Simulation summary

O₆Sb₂Sn (No. 146), +1% uniaxial strain parallel to [11-20] by DFT-LDA (remark: doubtful) → hole effective mass mh* harmonically averaged over directions 2.276 mₑ
AlGa₂InSe₄ (No. 156), (0001) plane strained biaxially by -2% by PBE+D3(BJ) → hole effective mass mh* harmonically averaged over directions 0.420 mₑ, energy relative to the unstrained structure 7.018 meV per atom, average in-plane normal stress (+ tensile, − compressive) -2.191 GPa
BiLi₃ (No. 194), uniaxially strained by -2.4% along [0001], zero transverse strain by DFT (PBE) → hole effective mass mh* harmonically averaged over directions 0.249 mₑ, energy relative to the unstrained structure 2.967 meV per atom, σ (uniaxial, tension positive) -1.719 GPa
SrAl2ZrO6 (P4/mmm) by PW91 → hole effective mass mh* harmonically averaged over directions 0.788 mₑ
SnGe3O8 (Immm) by DFT (PBEsol) → hole effective mass mh* harmonically averaged over directions 1.314 mₑ
aragonite-type CO₃Sr by GLLB-SC (remark: doubtful) → hole effective mass mh* harmonically averaged over directions 2.924 mₑ
3R-S₂W, (0001) plane strained biaxially by -1.2% by PBE+D3(BJ) → hole effective mass mh* harmonically averaged over directions 0.672 mₑ, energy relative to the unstrained structure 4.995 meV per atom, average in-plane normal stress (+ tensile, − compressive) -3.790 GPa [measured: S2W (single layer, P63/mmc): hole mass 0.4 m_e (monolayer, film, 110 K, ARPES)]
Al₃In₂N₈Sc₃ (No. 8), +2.25% biaxial (010) strain at constant perpendicular cell length by DFT (PBE) → hole effective mass mh* harmonically averaged over directions 0.488 mₑ, energy relative to the unstrained structure 13.04 meV per atom, average in-plane normal stress (+ tensile, − compressive) 8.113 GPa
AlGaInN₃ (No. 8) by DFT (PBEsol) (remark: doubtful) → hole effective mass mh* harmonically averaged over directions 0.395 mₑ
NbO₈Rb₃ (No. 121), fixed K₃NbO₈ cell by DFT (r2SCAN) (remark: doubtful) → hole effective mass mh* harmonically averaged over directions 3.765 mₑ
Ge₄LiRb₃ (No. 62), fixed K₃LiGe₄ cell by PBE+D3(BJ) (remark: doubtful) → hole effective mass mh* harmonically averaged over directions 0.604 mₑ
wurtzite AlSb (No. 186), -4.5% biaxial (0001) strain at constant perpendicular cell length by DFT (PBEsol) → hole effective mass mh* harmonically averaged over directions 0.244 mₑ, energy relative to the unstrained structure 54.43 meV per atom, average in-plane normal stress (+ tensile, − compressive) -7.194 GPa [measured: unstrained AlSb (F-43m): hole mass 0.4 m_e (mean value)]